Calculated properties

r2SCAN meta-GGA run on cubic ordered LuSe₀.₇₅S₀.₂₅ [Pm3̄m, no. 221] finished: V/N = 21.4 Å³ per atom
GGA-PBE run on rhombohedral RbNbMoO₆ [R3m, no. 160] finished: magnetic moment = 0.00 μB/atom
HSE06 hybrid DFT run on orthorhombic TlCuSe [Pnma, no. 62] finished: theoretical E_gap = 0.94 eV; vs experimental value: TlCuSe (P4/nmm): band gap 0.56 eV (polycrystal, doped, Arrhenius fit of Hall carrier density)
GGA-PBEsol run on tetragonal La₃SiH₄ [P4/mmm, no. 123] finished: phonon contribution to the resistivity at T = 300 K along the best-conducting axis = 49.82 uOhm cm, ρ_max/ρ_min over crystal directions = 1.21, phonon contribution to the electrical resistivity at 77 K (Ziman formula) = 10.12 uOhm cm, temperature coefficient of the phonon-limited resistivity at 300 K = 0.369 % per K, Drude scattering time τ at 300 K = 12.8 fs, plasma frequency (PBEsol) = 2.60 eV